{"formula": "defect chalcopyrite ZnGa2Se4", "xc": "DFT-r2SCAN", "orientationally averaged effective hole mass (harmonic average) [m_e]": 0.349, "largest normal-mode wavenumber at the simulation cell's Brillouin-zone center [cm-1]": 254.1}
{"formula": "monoclinic GaAl5P6", "sg": "C2/m", "xc": "DFT-PBE", "cell volume per atom [A^3/atom]": 16.4}
{"formula": "monoclinic GaAlO3", "sg": "Cm", "measured": "GaAlO3 (alloy, R-3c): band gap 6.45 eV (film, XPS energy-loss onset)", "xc": "PBE0", "calculated band-gap energy [eV]": 5.55}
{"formula": "Sn3PbO4", "sg": "I4mm", "xc": "revPBE+D3(BJ)", "remark": "doubtful: it includes the strain energy of another functional's geometry", "energy of mixing ΔE_mix (reference states: PbO and SnO, both in space group P4/nmm) [meV atom⁻¹]": -10.14}
{"formula": "Ni", "sg": "Fm-3m", "case": "(001) surface, 8.8 Å film", "xc": "DFT-PBE", "magnetic moment [μB/atom]": 0.67}
{"formula": "orthorhombic MoAl2", "sg": "Cmmm", "case": "(010) face, 12.1 Å thick film", "xc": "PW91", "work function Φ [eV]": 4.39}
{"formula": "alpha-cristobalite-like CO2", "sg": "P41212", "case": "(100) face, 6.1 Å thick film", "xc": "HSE06@PBE", "calculated minimum direct band gap [eV]": 7.277}
{"formula": "TaP", "sg": "I41md", "case": "(110) surface, 8.2 Å film", "xc": "DFT-r2SCAN", "remark": "doubtful", "work function Φ [eV]": 3.98}